Calculated properties

MgGaAl [Pnma] by DFT-PBE → volume 19 Å³/atom
orthorhombic Cs2GeP2O7 [Pba2, orthorhombic] by DFT (r2SCAN) → volume 18 Å³/atom
hexagonal SnHgBa [P63/mmc, hexagonal] by DFT (r2SCAN) → volume 34 Å³/atom; vs expt.: volume = 33.17 Å³/atom (diffraction)
orthorhombic K2TeS2 [Imm2, orthorhombic] by r²SCAN+rVV10 → volume 28 Å³/atom
tetragonal AgPoI [P4/nmm, tetragonal] by r²SCAN+rVV10 → volume 37 Å³/atom
LiIrSb [F-43m] by DFT-PBEsol → volume 18 Å³/atom
rhombohedral Y4N2S3 [R-3m, rhombohedral] by DFT (r2SCAN) → volume 20 Å³/atom
hexagonal Ba2LiGe3 [P6/mmm, hexagonal] by DFT (r2SCAN) → volume 28 Å³/atom
beta-mercuric chromate by DFT (r2SCAN) → volume 15 Å³/atom
hexagonal GaIr3YSi [P-6m2, hexagonal] by DFT (r2SCAN) → volume 17 Å³/atom
BaNiF6 [R-3m] by r²SCAN+U → volume 13 Å³/atom
orthorhombic tin monoxide (SnO) [Pbca, orthorhombic] by hybrid DFT (HSE06) → volume 21 Å³/atom; vs expt.: SnO (P4/nmm): volume = 17.48 Å³/atom (diffraction)
tetragonal beryllium metaphosphate (BeP2O6) [P43212, tetragonal] by r²SCAN+rVV10 → volume 12 Å³/atom; vs expt.: BeP2O6 (P21/c): volume = 11.51 Å³/atom (diffraction)
rhombohedral SrOI2 [R3m, rhombohedral] by DFT (r2SCAN) → volume 32 Å³/atom
triclinic S3Br [P-1, triclinic] by r²SCAN+rVV10 → volume 26 Å³/atom
tetragonal TlRbSe [P4/nmm, tetragonal] by r²SCAN+rVV10 → volume 35 Å³/atom
orthorhombic Rh2Tc [Cmcm, orthorhombic] by DFT-PBEsol → volume 14 Å³/atom
tetragonal Pt3YP [P4mm, tetragonal] by DFT (r2SCAN) → volume 17 Å³/atom
triclinic Al11Re2W2 [P-1, triclinic] by DFT (r2SCAN) → volume 15 Å³/atom
orthorhombic Ti2AcLiO6 [Pmm2, orthorhombic] by r²SCAN+rVV10 → volume 12 Å³/atom
tetragonal NbTi4N5 [I4/m, tetragonal] by DFT (r2SCAN) → volume 10 Å³/atom
orthorhombic AuTa5TiGe [Pmm2, orthorhombic] by DFT (r2SCAN) → volume 17 Å³/atom
SrMo2P2 [I4/mmm] by DFT (r2SCAN) → volume 20 Å³/atom
antifluorite beryllium carbide by DFT (r2SCAN) → volume 7 Å³/atom; vs expt.: volume = 6.77 Å³/atom (diffraction)
rhombohedral NbZrC2 [R-3m, rhombohedral] by DFT-PBEsol → volume 12 Å³/atom
monoclinic SnGeS3 [Cc, monoclinic] by r²SCAN+rVV10 → volume 26 Å³/atom; vs expt.: SnGeS3 (P21/c): volume = 24.47 Å³/atom (diffraction)
tetragonal Pb2InMg [P4/mmm, tetragonal] by DFT (r2SCAN) → volume 27 Å³/atom
rhombohedral scandium oxyhydroxide (ScO(OH)) [R3m, rhombohedral] by r²SCAN+rVV10 → volume 10 Å³/atom
cubic CuLaH3 [Pm-3m, cubic] by DFT (r2SCAN) → volume 10 Å³/atom
orthorhombic TaO2I [Cmcm, orthorhombic] by rev-vdW-DF2 → volume 19 Å³/atom
CaZrF6 [P42/m] by DFT-PBEsol → volume 13 Å³/atom
orthorhombic In5HgPt6 [Imm2, orthorhombic] by DFT (r2SCAN) → volume 21 Å³/atom